Calculated properties

When NaCaAt3 (P63/mmc) (at 3 GPa) is calculated with r²SCAN (remark: without LO-TO splitting), the top optical phonon is 274 cm-1.

When Al2TaC3 (P-3m1) is calculated with r²SCAN, the volume is 10.3 Å³/atom.

We ran MACE-MPA-0 (machine-learned potential) on NaKTe (P-62m) and found that its volume is 36.1 Å³/atom. In experiments on NaKTe (Pnma), the volume is 33.78 Å³/atom (diffraction).

When Ag5Sn (R32) is calculated with r²SCAN, the volume is 18.2 Å³/atom.

We ran PET-OMat-S (machine-learned potential) on TiIr2Ga (Fm-3m) (cell parameters taken from MnIr2Ga) and found that its lowest optical phonon at the zone centre (negative if imaginary) is 103.5 cm⁻¹.

We ran r²SCAN on BaPbTi2O6 (P4mm) and found that its energy of formation is -2.97 eV/atom.

When Cu3Zn (P4/mmm) is calculated with HSE06, the energy of formation is -0.05 eV/atom. Experimentally, Cu3Zn (phase not stated) has a formation enthalpy of -30.1 kJ/mol (298 K).

When Zr2CrN (R-3m) is calculated with r²SCAN (remark: without LO-TO splitting), the top optical phonon is 490 cm-1.